Calculations on FeTaSi (Cmcm) with r²SCAN yield an E_form of -0.5 eV/atom.
Calculations on EuSi7N10 (Pc) with r²SCAN yield an E_form of -1.3 eV/atom.
Calculations on Ca2InGa3Al4 (P-4m2) with r²SCAN yield an E_form of -0.3 eV/atom.
With r²SCAN, we obtain for RuTc (P-6m2) an E_form of -0.1 eV/atom.
Calculations on In5AgPd2Ca2 (P4/mbm) with r²SCAN yield an E_form of -0.5 eV/atom.
Calculations on Sc5BS4 (I4/m) with r²SCAN yield an E_form of -1.9 eV/atom.
With r²SCAN+rVV10, we obtain for TaTe3 (P2_1/m) an E_form of -0.3 eV/atom.
Calculations on Pd2CuO4 (Fd-3m) with r²SCAN yield an E_form of -0.5 eV/atom.
Calculations on Pd2ZrY (P4/mmm) with r²SCAN yield an E_form of -0.7 eV/atom.
Calculations on CH2N4 (P1) with r²SCAN+rVV10 yield an E_form of 0.2 eV/atom. Experiment gives it a formation enthalpy of 236 kJ/mol (quoted from the NIST WebBook).
Calculations on PbKRb2Cl6 (P2_1/c) with r²SCAN+rVV10 yield an E_form of -1.8 eV/atom.
With r²SCAN, we obtain for Ru3Sc3SiP2 (P-62m) an E_form of -1.3 eV/atom.
With r²SCAN, we obtain for Al2Co3Fe (P4/mmm) an E_form of -0.4 eV/atom.
With r²SCAN, we obtain for MoSc (Imma) an E_form of 0.1 eV/atom.
Calculations on ScNiC (P42/mmc) with r²SCAN yield an E_form of -0.5 eV/atom.
With r²SCAN+U, we obtain for Co5LaSr4O15 (C2) an E_form of -2.0 eV/atom.